Yb2SnGe2 (P4/mbm): calculated and measured properties

Lattice constant c. Calculations give 4.283 Å with r2SCAN meta-GGA. In the lab it is 4.353 Å (single crystal, single-crystal XRD).

Lattice constant a. Calculations give 7.349 Å with r2SCAN meta-GGA. In the lab it is 7.403 Å (single crystal, single-crystal XRD).